Computed values

| Crystal | Space group | lab value | Method | V/N [A^3/atom] |
|---|---|---|---|---|
| C14H12N2O5 | P-1, no. 2 | - | r²SCAN+rVV10 | 9.3 |
| FeCo | Fd-3m | FeCo (Pm-3m): volume = 11.66 Å³/atom (diffraction) | DFT-r2SCAN | 11.3 |